DFT results

monoclinic Sc2CuAgO4 (scandium copper silver oxide) (C2/m), at a pressure of 4.5 GPa | hybrid DFT (HSE06) | calculated Eg: 3.70 eV
monoclinic TiWO5 (titanium tungsten oxide) (Cm) | HSEsol | calculated Eg: 2.14 eV
orthorhombic LiCuCl3 (lithium copper chloride) (Cmc21) | HSE06+D3(BJ) | calculated Eg: 2.33 eV
L12 CoPt3, (110)-plane biaxial strain: +1% | DFT (r2SCAN) | calculated Eg: 0.00 eV
triclinic C12H11Cl3CoN6 (P-1) | RS-DDH | calculated Eg: 5.01 eV
orthorhombic Pd-Cu compound PdCu (Pmmn), using the PdAg cell parameters | r²SCAN+rVV10 | calculated Eg: 0.00 eV [measured: unstrained PdCu (Pm-3m): band gap 0 eV (metallic, no gap)]
orthorhombic CaPdS2O (Cmcm) | hybrid DFT (HSE06) | calculated Eg: 0.00 eV
PdF2-type cobalt fluoride, noncoplanar tetrahedral spin state | DFT (PBEsol) | calculated Eg: 0.00 eV
tetragonal Ti-Ni-Zn compound Ti2NiZn5 (I4/mmm), (110)-plane biaxial strain: -0.5% | r²SCAN+rVV10 | calculated Eg: 0.00 eV
monoclinic SnHg5Se5Te (P2/m), at a pressure of 3 GPa | hybrid DFT (HSE06) | calculated Eg: 0.00 eV
tetragonal NaLi2CrO4 (sodium lithium chromium oxide) (I-42m) | MN15-L | calculated Eg: 0.00 eV
orthorhombic W-Cr-Pd compound WCrPd6 (Pmm2) | hybrid DFT (HSE06) | calculated Eg: 0.00 eV